DFT results

We ran GGA-PBEsol on Pb₅ZnS₃Te₃ (space group P3m1, #156) and found that its mean atomic volume is 27.7 A^3/atom.
When hcp chromium is calculated with DFT-LDA, the mean atomic volume is 11.2 A^3/atom. Measurements on Cr (Im-3m) find a volume of 11.99 Å³/atom (diffraction).
We ran r2SCAN meta-GGA on HfTiMo₂N₂ (space group Pm, #6) ([001]–[010] shear strain: +4.5%) and found that its calculated band-gap energy is 0.00 eV.
When C₁₇H₁₅NO₄ (space group P1, #1) (+1% biaxial strain parallel to (001)) is calculated with r²SCAN+D3(BJ), the mean atomic volume is 9.3 A^3/atom. In the lab, unstrained C17H15NO4 (P1) shows a volume of 10.02 Å³/atom (293 K, diffraction).
We ran LAK on AgAu₂CuIn₂ (space group P3m1, #156) and found that its density of states within about 0.2 eV of the Fermi energy is 0.238 states/eV per atom.
We ran GAM on BiInF₆ (space group R3̄, #148) (remark: doubtful: it relaxed to a cell whose proportions differ from the given one's by over 8%) and found that its mean atomic volume is 18.9 A^3/atom.
When Ti3SbO2 (space group P-3m1) is calculated with HSE06 hybrid DFT, the mean atomic volume is 12.6 A^3/atom.
We ran DFT-LDA on TaRh (space group Pm-3m) (remark: doubtful: the cell is unstable against strain in DFT) and found that its elastic constant C11 is 137.8 GPa, its elastic constant C12 is 329.5 GPa and its elastic constant C44 is 51.03 GPa.
When CoNiIn12 (space group I4/mmm) (+0.75% biaxial strain in the (110) plane) is calculated with r2SCAN meta-GGA, the density of states within about 0.4 eV of the Fermi energy is 0.537 states/eV per atom and the ⟨σ∥⟩ (tension positive) is 0.672 GPa.
When B₂Al₄N₅As (space group P3m1, #156) is calculated with r2SCAN meta-GGA, the mean atomic volume is 10.8 A^3/atom.
We ran TM on TaAuGa2 (space group P4/mmm) and found that its density of states within about 0.2 eV of the Fermi energy is 0.349 states/eV per atom and its mean Fermi speed is 5.214 10⁵ m/s.
We ran r2SCAN meta-GGA on Ga₃Sn₅ (space group Pmmm, #47) and found that its heat of formation is 0.22 eV per atom.
We ran HSE06 hybrid DFT on La₃Al₂In₄ (space group C2/m, #12) and found that its heat of formation is -0.61 eV per atom.
We ran MACE-MPA-0 (machine-learned potential) on ZnPb₃O₄ (space group Amm2, #38) (remark: without LO-TO splitting) and found that its ω_max(Γ) is 430 1/cm.
We ran HSE06+BSE on magnesium hexafluorozirconate (space group P4/mmm, #123) (P4/mmm atomic arrangement with 67% mixed pairs) and found that its lowest direct exciton binding energy is 1.623 eV and its n(589 nm) with excitonic effects is 1.480.
When BaYLiSe₃ (space group P2₁/m, #11) is calculated with GW (G0W0 from PBE), the calculated band-gap energy is 2.55 eV.
We ran GFN1-xTB (tight binding) on Al₅P₄Sb (space group R3m, #160) and found that its mean atomic volume is 22.0 A^3/atom.
We ran DFT-LDA on Hg₃Zn₃S₄Se₂ (space group P3m1, #156) (uniaxial strain ε = +1.5% along [112̄0]) and found that its calculated band-gap energy is 0.00 eV.
We ran PET-OMat-S (machine-learned potential) on TiAl3-type Pd₃In (space group I4/mmm, #139) (-2% biaxial strain parallel to (001)) and found that its mean atomic volume is 16.3 A^3/atom.
We ran PET-OMat-S (machine-learned potential) on NiPt₃ (space group P4/mmm, #123) (remark: not the ground state) and found that its heat of formation is -0.06 eV per atom.
When Cu3SbS4 (space group P-43m) is calculated with GGA-PBEsol, the heat of formation is 0.02 eV per atom. Experiment gives Cu3SbS4 (I-42m) a formation enthalpy of -0.321 eV/atom (powder, 298 K, EMF).
We ran GGA-PBEsol on Ta₃Ti₂W₃ (space group Immm, #71) (+1.6% [001] uniaxial strain, lateral dimensions fixed) and found that its calculated band-gap energy is 0.00 eV.
We ran optB88-vdW on C6H5ClN2 (space group P-1) (remark: doubtful) and found that its direction-averaged hole mass mh (harmonic mean) is 4.105 mₑ.
We ran GGA-PBEsol on Y₃Sc₂InN₆ (space group Pmm2, #25) and found that its heat of formation is -1.57 eV per atom.